DFT results

Y-Au-Cd compound YAu2Cd (Fm-3m) / AM05 (remark: without LO-TO splitting) / ω_max(Γ) 170 cm-1
AgCu5Sb2 (Amm2) / SevenNet-l3i5 (machine-learned potential) (remark: without LO-TO splitting) / ω_max(Γ) 201 cm-1
ZrZn2In (P4/mmm) / PBE (remark: without LO-TO splitting) / ω_max(Γ) 212 cm-1
BaZrO3 (barium zirconium oxide) (I4/mcm), under uniaxial strain of -1% in the [001] direction / rigid-ion Morse (force field) (remark: doubtful: the result may have an error that comes from the set-up or the analysis; without LO-TO splitting) / ω_max(Γ) 869 cm-1; vs observed: unstrained BaZrO3 (cubic perovskite, Pm-3m): highest zone-centre phonon 520 cm⁻¹ (ceramic, IR spectroscopy)
ScAlBN3 (P-3m1) / PET-OMat-S (machine-learned potential) (remark: without LO-TO splitting) / ω_max(Γ) 1066 cm-1
Au3Cd (Pm-3m), at 12 GPa / vdW-DF-C09 (remark: without LO-TO splitting) / ω_max(Γ) 195 cm-1
TaVN2 (P3m1) / PET-OMAD-S (machine-learned potential) (remark: without LO-TO splitting) / ω_max(Γ) 672 cm-1
YSc3AlN5 (yttrium scandium aluminum nitride) (I4mm) / PBEsol (remark: without LO-TO splitting) / ω_max(Γ) 782 cm-1
Rb2SnBr4Cl2 (I4/mmm) / PBEsol (remark: without LO-TO splitting) / ω_max(Γ) 288 cm-1
PtS2 (platinum sulfide) (P-3m1), (0001) in-plane biaxial strain of +1.6% / LDA (remark: without LO-TO splitting) / ω_max(Γ) 334 cm-1; vs observed: PtS2 (P-3m1): highest zone-centre phonon 343 cm⁻¹ (film, Raman)
Rb2Ca2AsSb (P4mm), (001)-plane biaxial strain: +1.5%, cell clamped out of plane / MACE-MPA-0 (machine-learned potential) (remark: without LO-TO splitting) / ω_max(Γ) 180 cm-1
CuPt-ordered InGaAs2 / PBEsol (remark: without LO-TO splitting) / ω_max(Γ) 245 cm-1
Sc2AlN3 (scandium aluminum nitride) (Immm) / PBEsol (remark: without LO-TO splitting) / ω_max(Γ) 625 cm-1
L21 Co2FeSi / r2SCAN (remark: without LO-TO splitting) / ω_max(Γ) 333 cm-1
SnSiO4 (Cmmm) / rev-vdW-DF2 (remark: without LO-TO splitting) / ω_max(Γ) 798 cm-1
NbSe2 (niobium selenide), two-dimensional (2D) nanosheet, +1.5% in-plane uniaxial strain perpendicular to the shortest lattice vector, other dimensions fixed / GFN1-xTB (tight binding) (remark: without LO-TO splitting) / ω_max(Γ) 260 cm-1
PbZnTe2 (lead zinc telluride) (P6_3mc) / LDA (remark: without LO-TO splitting) / ω_max(Γ) 201 cm-1
BaPb2Zr3O9 (Amm2) / MACE-MPA-0 (machine-learned potential) (remark: without LO-TO splitting) / ω_max(Γ) 719 cm-1
ZnHgSeTe (P3m1) / Stillinger-Weber (force field) (remark: without LO-TO splitting) / ω_max(Γ) 291 cm-1
WS2 (tungsten sulfide), two-dimensional (2D) nanosheet, +0.8% in-plane uniaxial strain perpendicular to the shortest lattice vector / GFN1-xTB (tight binding) (remark: without LO-TO splitting) / ω_max(Γ) 448 cm-1
NaLi6BiO6 (sodium lithium bismuth oxide) (R-3m) / PBE (remark: without LO-TO splitting) / ω_max(Γ) 572 cm-1
B2 AlRu / PBEsol (remark: without LO-TO splitting) / ω_max(Γ) 324 cm-1
YAlN2 (P3m1) / PET-OMat-S+D3(BJ) (machine-learned potential) (remark: without LO-TO splitting) / ω_max(Γ) 797 cm-1
MgZnO2 (P4/mmm), +1% uniaxial strain along [100] / PET-OMAD-S (machine-learned potential) (remark: without LO-TO splitting) / ω_max(Γ) 510 cm-1
ScTi2FeO6 (scandium titanium iron oxide) (R3) / MACE-MPA-0 (machine-learned potential) (remark: without LO-TO splitting) / ω_max(Γ) 521 cm-1
ReMoWSe9 (rhenium molybdenum tungsten selenide) (P3m1) / PET-MAD-S 1.6 (machine-learned potential) (remark: without LO-TO splitting) / ω_max(Γ) 307 cm-1
B2 CoAl, external pressure of 6 GPa / AM05 (remark: without LO-TO splitting) / ω_max(Γ) 368 cm-1
Al2PSb (P3m1), -1.5% [11-20] uniaxial strain, lateral dimensions fixed / PET-OMAD-S+D3(BJ) (machine-learned potential) (remark: without LO-TO splitting) / ω_max(Γ) 422 cm-1
AlBP2 (P3m1) / PBEsol (remark: without LO-TO splitting) / ω_max(Γ) 694 cm-1
LiCuBr2 (Pmn21) / PET-OMAD-S (machine-learned potential) (remark: without LO-TO splitting) / ω_max(Γ) 334 cm-1
TiZrCN (P4/mmm), +3% [100] uniaxial strain, lateral dimensions fixed / PBEsol (remark: without LO-TO splitting) / ω_max(Γ) 584 cm-1
CoPt7Si8 (cobalt platinum silicide) (Pm) / PET-OMat-S (machine-learned potential) (remark: without LO-TO splitting) / ω_max(Γ) 427 cm-1